DFT results

Compound, Symmetry, System, experimental value, Method, Remark, Result
pyrite-type cobalt diselenide, -, -, "band gap 0 eV (a metal, no gap)", r²SCAN, -, calculated E_gap 0.00 eV
AlB2-type vanadium diboride, #191, -, -, vdW-DF-cx, -, density of electronic states g(E) within roughly 0.2 eV on either side of the Fermi level 0.399 states/eV per atom; average Fermi velocity 4.950 10⁵ m/s
moncheite (platinum ditelluride), -, -, volume 24.43 Å³/atom (diffraction), optB86b-vdW, -, mean atomic volume 25.1 Å3/atom
CdBiS2Cl, #62, (100)-plane biaxial strain: -1%, -, PET-OMat-S (machine-learned potential), -, strain-induced change in total energy 0.735 meV/atom; direction-averaged in-plane stress σip (positive for tension) -0.474 GPa
B3N2P, #44, -0.8% [100] uniaxial strain, -, BLYP+D3(BJ), -, "calculated direct gap Eg,dir 1.094 eV"
NiPd2Zn, P4/mmm, on the lattice of NiCu2Zn, -, PBEsol, -, net spin moment 0.15 μB per atom
ordered In0.25Ga0.625Al0.125N, #8, (100)-plane biaxial strain: +3%, -, PBE, -, mean atomic volume 13.3 Å3/atom
BiMnCrO6, #102, -, -, PBE+U, -, formation energy per atom -1.73 eV/atom
ordered MnS0.5Se0.5, #21, +2.25% shear deformation between [001] and [100], -, PBEsol, -, maximum local spin moment 3.935 Bohr magnetons
B2NP, P3m1, "+1% uniaxial strain along [1-100], other dimensions held", -, B3PW91, -, calculated E_gap 1.65 eV
NiSi2, Fm-3m, -, "a = 5.395 Å (fluorite), density 4.83 g/cm³", PBE, -, a 5.443 Å; crystallographic density Dx 4.730 g/cm3; mean nearest-neighbor separation 2.357 Å; distance from silicon to the closest atom in its first coordination shell 2.357 Å; d_max from Si to its first coordination shell 2.357 Å
ordered Cd0.75Zn0.25Se, #215, -, -, PBE, -, mean atomic volume 28.2 Å3/atom
AuNaTe4, P2/c, -, -, r²SCAN, -, mean bond length between the Na site and its 6 nearest neighbours 3.269 Å
Mn6PtAl2, #189, -, -, PET-OMat-S (machine-learned potential), -, mean atomic volume 13.3 Å3/atom
TiAl12, #204, -, -, revTPSS, -, density of electronic states g(E) within roughly 0.4 eV on either side of the Fermi level 0.537 states/eV per atom
TiSi2, Fm-3m, -, TiSi2 (Fddd): volume 14.14 Å³/atom (diffraction), PET-OMat-S (machine-learned potential), -, mean atomic volume 17.4 Å3/atom
LuZrNO2, Pmma, -, -, PBEsol, -, mh* (harmonic average over directions) 0.508 m_0
MgZnO2, R3m, +2% biaxial strain in the (10-10) plane, -, PBE, -, lowest optical phonon frequency at Γ (imaginary shown as negative) 114.5 cm-1; mean electronic dielectric constant ε∞ 3.873; directionally averaged long-wavelength refractive index 1.968
Y2CO, #166, -, -, MACE-MPA-0 (machine-learned potential), -, C44 67.34 GPa; polycrystalline Poisson's ratio ν (Hill average) 0.244; longitudinal wave speed cL in a polycrystal 6.399 km/s; polycrystalline shear wave velocity 3.725 km/s; Debye temperature from elastic wave velocities 492.6 K
GeSi2N4, #11, (010)-plane biaxial strain: +0.5%, -, GFN1-xTB (tight binding), -, mean atomic volume 11.9 Å3/atom
Li2CoNiO4, #74, Imma starting geometry no. 1, -, r²SCAN, -, density of electronic states g(E) within roughly 0.4 eV on either side of the Fermi level 0.233 states/eV per atom; spin polarization near the Fermi level 82.32 %; maximum local spin moment 0.968 Bohr magnetons
WS3, Pm-3m, +4.5% biaxial strain in the (001) plane, -, LDA, -, mean atomic volume 26.3 Å3/atom
M'-yttrium tantalate, -, -, "optical gap 5.1 eV (at an unstated temperature, from absorption and luminescence, on a powder)", GLLB-SC, -, calculated E_gap 6.66 eV
Sr3SeTe2, #187, -, -, PET-OMat-S (machine-learned potential), -, formation energy per atom -1.78 eV/atom
hexagonal close-packed osmium, -, -, -, PBE+rVV10L, -, in-plane ρλ product 6.492 10⁻¹⁶ Ω m²; ρλ along the c-axis 4.378 10⁻¹⁶ Ω m²
RuNi3GeSi3, Pm, -, -, PBEsol, -, mean bond length between the Ru site and its 10 nearest neighbours 2.563 Å
Hf2Si3C5, #156, (11-20)-plane biaxial strain: +3%, -, PBEsol, without LO-TO splitting, highest phonon wavenumber at q = 0 (without LO–TO splitting) 814 cm-1
ScAl3C3, #194, -0.5% [0001] uniaxial strain, -, HSE03, "doubtful: the step to a band edge, which was taken from another method's bands, may not hold here", "calculated direct gap Eg,dir 2.172 eV"
SnHgSeTe, #25, -, -, r²SCAN, -, density of electronic states g(E) within roughly 0.2 eV on either side of the Fermi level 0.195 states/eV per atom; average Fermi velocity 7.530 10⁵ m/s
K2NaBiF6, #123, -, -, PBE+D4, -, mean atomic volume 19.6 Å3/atom
YLuCl6, -, "two-dimensional (2D) nanosheet, ε_biax = +0.75% in plane", -, PBE, -, valence band maximum below the vacuum level 8.35 eV
ordered LiTa0.5Nb0.5O3, #146, (0001)-plane biaxial strain: -1%, -, SevenNet-l3i5+D3(BJ) (machine-learned potential), -, strain-induced change in total energy 1.422 meV/atom; direction-averaged in-plane stress σip (positive for tension) -2.144 GPa